1. SrIr<sub>4</sub>In<sub>8</sub> (I4/mmm): r²SCAN states at the Fermi level per eV per atom of its element (Sr 4d) 0.42, states at the Fermi level per eV per atom of its element (Ir 5d) 0.69, states at the Fermi level per eV per atom of its element (In 5s) 0.058, states at the Fermi level per eV per atom of its element (In 5p) 0.34
2. CaYPdAu (Amm2): r²SCAN width of hyperbolic range 0.00 eV, mean interband ε2 from 800 to 2500 nm 34
3. YPdP (Pnma): r²SCAN states at the Fermi level per eV per atom of its element (Y 4d) 0.052, states at the Fermi level per eV per atom of its element (Pd 4d) 0.012, states at the Fermi level per eV per atom of its element (P 3p) 0.007
4. CuAl<sub>4</sub> (I4/m): r²SCAN formation energy -0.02 eV/atom
5. K<sub>2</sub>WO<sub>2</sub>(P<sub>2</sub>O<sub>7</sub>) (C2/c): r²SCAN with spin–orbit coupling valence spin splitting 0.00 meV, valence spin splitting coefficient α 0.00 eV Å, conduction spin splitting 0.00 meV, conduction spin splitting coefficient α 0.00 eV Å
6. Ba<sub>2</sub>SrAu<sub>2</sub> (P4/mbm): r²SCAN states at the Fermi level 0.71 per eV per atom
7. InAsO4 (I41/a): r²SCAN volume 10.9 Å³/atom
8. MgMn<sub>5</sub>O<sub>9</sub>F (P1): r²SCAN+U Curie Weiss temperature 91 K
9. Sc2NiZn16 (R3m): r²SCAN mean Bader basin volume (Sc) 12.8 Å³, mean Bader basin volume (Ni) 14.5 Å³, mean Bader basin volume (Zn) 14.9 Å³
10. SrAg<sub>3</sub>Ti<sub>4</sub>O<sub>12</sub> (Im-3): HSE06 sizes of the largest moments within atomic spheres (Ag) 0.50 μB, sizes of the largest moments within atomic spheres (O) 0.11 μB
11. YbPb3 (Pm-3m): r²SCAN bulk modulus 47 GPa
12. alpha-bismuth triborate (C2): r²SCAN shifted to the HSE06 gap refractive index at long wavelengths 1.80, electronic permittivity 3.25, refractive index at 589 nm 1.83, birefringence at long wavelengths 0.116, birefringence at 589 nm 0.123, Abbe number 42; vs expt.: refractive index 1.919 (single crystal, greatest principal value), electronic permittivity 2.9 (monoclinic, single crystal, along b, 300 K, polarized IR reflectivity)
13. TiSnO<sub>4</sub> (I4<sub>1</sub>md): r²SCAN distance to the next valence band 0.54 eV
14. La<sub>3</sub>Rh<sub>2</sub>Cu<sub>2</sub>Si<sub>4</sub> (Immm): r²SCAN electrons per atom (filled shells, La 5d) 2.1, band centre from the Fermi level (filled shells, La 5d) -2.59 eV, electrons per atom (filled shells, La 4f) 0.2, band centre from the Fermi level (filled shells, La 4f) -1.72 eV, electrons per atom (filled shells, Rh 4d) 8.4, band centre from the Fermi level (filled shells, Rh 4d) -2.51 eV
15. Cs2MgGeTe4 (I-42m): r²SCAN+rVV10 quadrupole coupling size (Mg) 3.71 MHz, highest NQR line (Mg) 1.11 MHz, field gradient Vzz (Ge) -0.66 ×10²¹ V/m², field gradient's asymmetry (Ge) 0.00, quadrupole coupling size (Ge) 3.13 MHz, highest NQR line (Ge) 0.521 MHz
16. AuSn<sub>3</sub>P<sub>2</sub> (I4/mmm): r²SCAN interband ε2 (0.5 eV) 59, interband ε2 (0.75 eV) 49, interband ε2 (1 eV) 42, interband ε2 (1.25 eV) 49, interband ε2 (1.5 eV) 47, interband ε2 (2 eV) 29